Calculated properties

Compound & Space group & System & Method & Remark & Result & observed \\
\hline
ordered Hf0.5Ti0.5C(10-14) surface & R-3m, #166 & - & r2SCAN & - & E_vac − EF 4.35 eV & - \\
Y6WO12 & R-3 & - & HSEsol & - & volume per atom 13.1 A^3/atom & volume 13.48 Å³/atom (diffraction) \\
Mn2Co3Al & P-3m1, #164 & - & RPBE & on (10−14) & potential of zero charge (RPBE) -0.27 V; areal double-layer capacitance Cdl from DFT-RPBE 20.4 μF/cm² & - \\
PrGd7Ga8O24 & Cm, #8 & - & HSE06 & 4f levels left out & theoretical Eg 5.66 eV & - \\
Y4GeN3 & P6_3/mmc, #194 & - & HSE06 & - & theoretical Eg 0.00 eV & - \\
antiperovskite Dy3InN(110) surface & - & - & r2SCAN & - & surface energy 1.50 J m-2 & - \\
Hf4CuGe4(112) surface & C2/m, #12 & - & r2SCAN & - & E_vac − EF 4.27 eV & - \\
TaRu3 & P-6m2, #187 & N at an interstitial site & r2SCAN & - & single-atom nitrogen binding energy in the host 0.94 eV; effective volume of one added nitrogen atom 6.0 Å³; change in total magnetic moment of the cell on adding one N atom 0.00 Bohr magnetons & - \\
Cu2HgGeTeS3 & Cm, #8 & - & the study of doping limits (r2SCAN, against HSE06's band edges) & - & EC − EF at the n-type doping limit 0.202 eV; lowest Fermi level attainable by p-type doping, referenced to the VBM -0.02 eV & - \\
Pb5Bi2Te8 & P-3m1 & (0001) surface & r2SCAN & - & semilocal EA 4.32 eV; ionization energy (IE) calculated with a semilocal XC functional 5.20 eV & - \\
Er3PdGe3 & C2/m, #12 & no spin & r2SCAN & - & theoretical density 9.24 g/cm^3; total DOS at the Fermi energy 0.539 per eV per atom & - \\
ordered ZnSe0.875S0.125 & F-43m, #216 & substitutional As impurity at the Se site & the study of a defect (r2SCAN, against HSE06's band edges) & - & mid-gap defect formation energy in the most favourable chemical-potential limit 0.55 eV; formation energy of the defect on its preferred site (Fermi level at midgap, most favourable chemical potentials) 0.55 eV & - \\
Li2AgF4 & P21/c & - & r2SCAN & the magnetic order is undecided & net magnetic moment μ 0.14 μ_B/atom & - \\
vysotskite (PdS) & P42/m & - & r2SCAN+rVV10 & - & theoretical density 6.69 g/cm^3; energy relative to competing phases -128 meV/atom; atomization energy per atom 4.23 eV atom⁻¹ & density 6.7 g/cm³ (300 K), cohesive energy 724 kJ/mol, or 3.75 eV per atom (heats of formation) \\
Ba3SeO6 & R-3, #148 & start: r²SCAN & G₀W₀@r2SCAN & - & minimum direct G0W0 band gap (r2SCAN starting point) 5.27 eV; difference between the direct and fundamental band gaps (G0W0 from r2SCAN) 0.00 eV & - \\
HgPdP2O7 & C2/c, #15 & - & the study of doping limits (r2SCAN, against HSE06's band edges) & - & EC − EF at the n-type doping limit 0.775 eV; lowest Fermi level attainable by p-type doping, referenced to the VBM 0.15 eV & - \\